DFT results

Task: estimate the DFT-PBEsol result for ordered CuZn<sub>0.5</sub>Cd<sub>0.5</sub>GaS<sub>3</sub> (P1) (+1.2% biaxial strain in the (001) plane).
Answer: calculated E<sub>gap</sub> 0.40 eV

Q: What does PET-MAD-S 1.6 (machine-learned potential) give for BeCd<sub>6</sub>Se<sub>5</sub>Te<sub>2</sub> (R3m) (remark: without LO-TO splitting)?
A: The top zone-centre optical mode is 506 cm⁻¹.

Q: What does EAM (force field) give for Au<sub>3</sub>Co<sub>3</sub>Fe (Cm) (+3% uniaxial strain along [100])?
A: The volume per atom is 13.7 Å3/atom.

Task: estimate the GAM result for H<sub>16</sub>O<sub>4</sub>P<sub>2</sub>Si<sub>6</sub> (P-1) (remark: doubtful: it includes the strain energy of another functional's geometry).
Answer: enthalpy of formation -0.46 eV atom⁻¹

Q: What does PET-OMat-S (machine-learned potential) give for MoTe<sub>4</sub>V<sub>2</sub> (C2/m) (remark: without LO-TO splitting)?
A: The top zone-centre optical mode is 201 cm⁻¹.

Q: What does PET-OMAD-S (machine-learned potential) give for wurtzite MgS (started as wurtzite)?
A: The volume per atom is 22.5 Å3/atom.
Experiment gives MgS (Fm-3m) a volume of 17.61 Å³/atom (diffraction).

Q: What does BLYP give for Bi<sub>2</sub>Cs<sub>2</sub>Lu<sub>2</sub>S (I4/mmm)?
A: The electronic DOS in a window of about ±0.2 eV centered on the Fermi energy is 0.283 states/eV per atom.

Q: What does PET-OMat-S (machine-learned potential) give for Ca<sub>6</sub>Cr<sub>2</sub>O (Fm-3m) (remark: not the ground state)?
A: The aggregate compressional wave velocity V<sub>P</sub> is 4.510 km/s, the transverse sound velocity v<sub>t</sub> of the polycrystalline aggregate is 2.446 km/s and the θ<sub>D</sub> from the mean sound velocity is 264.8 K.

Q: What does DFT-PBEsol give for CrNaTe<sub>2</sub> (R-3m)?
A: The enthalpy of formation is -0.27 eV atom⁻¹.

Task: estimate the DFT-PBEsol result for ordered Mg<sub>0.6</sub>Hg<sub>0.4</sub>S (I-4m2).
Answer: reciprocal of the direction-averaged inverse hole effective mass 0.495 m_e, polycrystalline shear modulus in the Voigt-Reuss-Hill approximation 16.99 GPa, Hill Young's modulus E<sub>H</sub> 46.48 GPa, C<sub>11</sub> 88.57 GPa and C<sub>12</sub> 38.01 GPa

Q: What does DFT (LDA) give for kawazulite (Bi<sub>2</sub>SeTe<sub>2</sub>)?
A: The enthalpy of formation is -0.28 eV atom⁻¹.
In experiments on it, the formation enthalpy is -112 kJ/mol, or -0.232 eV/atom.

Q: What does DFT-PBEsol give for ordered AgAl<sub>0.5</sub>Ga<sub>0.5</sub>S<sub>2</sub> (I-42m)?
A: The enthalpy of formation is -0.61 eV atom⁻¹.

Q: What does hybrid DFT (HSE06) give for Nb<sub>2</sub>NiV (Ama2) (+0.8% uniaxial strain along [010])?
A: The calculated E<sub>gap</sub> is 0.00 eV.

Task: estimate the PET-OMat-S (machine-learned potential) result for CoIr<sub>2</sub>PdSi<sub>2</sub> (P3m1) (-3% biaxial strain in the (0001) plane, other dimensions held).
Answer: strain energy per atom 46.19 meV/atom and average of the two in-plane principal stresses (tension taken as positive) -19.94 GPa

Task: estimate the MACE-MPA-0 (machine-learned potential) result for Hg4CdSe2Te3 (R3m) (remark: without LO-TO splitting).
Answer: top zone-centre optical mode 152 cm⁻¹

Task: estimate the hybrid DFT (HSE06) result for PbSe<sub>2</sub>Zn (Pmc2<sub>1</sub>).
Answer: density 5.875 g/cm³, mean NN distance 2.562 Å, a-axis length 4.109 Å, cell length b 9.070 Å, lattice constant c 6.530 Å and ⟨d<sub>NN</sub>⟩ (Zn site, 4-fold coordination) 2.482 Å

Q: What does DFT (r2SCAN) give for B<sub>2</sub>Co<sub>3</sub>Pd (Fmm2)?
A: The electronic DOS in a window of about ±0.2 eV centered on the Fermi energy is 0.632 states/eV per atom, the DOS spin polarization near E<sub>F</sub> is -62.20 % and the maximum atom-resolved spin moment is 1.497 Bohr magnetons.

Q: What does MN12-SX give for CaCl<sub>8</sub>MgSr<sub>2</sub> (Cmmm) (+2% biaxial strain in the (100) plane, other dimensions held)?
A: The calculated E<sub>gap</sub> is 5.70 eV.

Task: estimate the sX-LDA result for O<sub>4</sub>PtZn<sub>2</sub> (Cmmm).
Answer: calculated E<sub>gap</sub> 3.43 eV

Task: estimate the hybrid DFT (HSE06) result for Mo<sub>2</sub>NbW<sub>5</sub> (P4<sub>2</sub>/mmc).
Answer: calculated E<sub>gap</sub> 0.00 eV

Task: estimate the optB88-vdW result for C<sub>22</sub>H<sub>25</sub>Br<sub>2</sub>NO<sub>2</sub>S<sub>2</sub>Ge (P-1).
Answer: calculated E<sub>gap</sub> 1.61 eV

Q: What does PBEsol+SOC give for double perovskite Cl<sub>6</sub>Cs<sub>2</sub>NaSm (at 4 GPa)?
A: The maximum atom-resolved spin moment is 4.955 Bohr magnetons and the maximum absolute m<sub>orb</sub> over all atomic sites is 2.417 Bohr magnetons.

Task: estimate the DFT-PBEsol result for Ag<sub>7</sub>Cu<sub>2</sub> (I4/mmm).
Answer: electronic DOS in a window of about ±0.2 eV centered on the Fermi energy 0.265 states/eV per atom

Task: estimate the vdW-DF2 result for CoGeRh<sub>2</sub> (I4/mmm).
Answer: electronic DOS in a window of about ±0.2 eV centered on the Fermi energy 0.995 states/eV per atom, mean carrier speed at the Fermi energy 2.658 10⁵ m/s, DOS spin polarization near E<sub>F</sub> -36.53 % and maximum atom-resolved spin moment 1.659 Bohr magnetons